tetragonal SrLi2Te2 in I4/mmm, #139 by DFT-PBEsol (remark: doubtful) -> directional harmonic mean hole mass ⟨1/m_h*⟩⁻¹ 0.497 m0
monoclinic CuBrCl in P2/m, #10 by HSE06+D3(BJ) (remark: doubtful) -> calculated E_g 1.38 eV
rhombohedral Mg2Ga2O5 in R3m, #160 by HSE12 -> calculated min. direct gap 4.810 eV
Ag2Pb2Se3 in C2/m by r²SCAN+SOC -> calculated min. direct gap 0.634 eV
orthorhombic VRh in Cmmm, #65, +1.6% uniaxial strain parallel to [001] by DFT-HSE06 (remark: without LO-TO splitting) -> ω_max(Γ) 365 cm^-1
WB2 in R-3m by DFT-PBEsol -> bulk modulus K 325 GPa [observed: WB2 (P63/mmc): bulk modulus 349 GPa (powder, ultrasonic)]
rhombohedral Li3MoS3F3 in R3, #146 by optB88-vdW -> cell volume per atom 15.5 Å³ per atom
orthorhombic WSi3C4 in Amm2, #38 by GFN1-xTB (tight binding) -> cell volume per atom 12.0 Å³ per atom
Li3VS3Se in R3m by PBEsol+DMFT -> largest screened d-shell local moment in the paramagnetic phase 0.000 μ_B, maximum equal-time d-shell moment 1.695 μ_B
hexagonal K2SeS in P63mc, #186, +4.5% biaxial strain parallel to (0001) by r²SCAN+D3(BJ)-ATM -> calculated min. direct gap 1.697 eV
cubic NiAl2 in Fm-3m, #225 by rSCAN -> formation enthalpy -0.47 eV atom⁻¹
cubic Ni7Cu in Fm-3m, #225, at the lattice parameters of Ni7Ag by OFR2 -> net spin moment 0.50 μB per atom
FrInO2 in I-42d, -2% uniaxial strain along [100] by PET-MAD-S 1.6 (machine-learned potential) -> strain energy 1.378 meV per atom, tension-positive uniaxial stress -0.974 GPa
orthorhombic Zr4Ta4Si3Ge in Amm2, #38 by DFT-r2SCAN -> formation enthalpy -0.76 eV atom⁻¹
rhombohedral NaAsSe2 in R3m, #160 by PET-OMAD-S (machine-learned potential) -> lowest Γ-point phonon frequency excluding acoustic modes (imaginary reported as negative) 68.39 cm^-1
rhombohedral Ti2V3Fe in R-3m, #166 by DFT-HSE06 -> cell volume per atom 13.8 Å³ per atom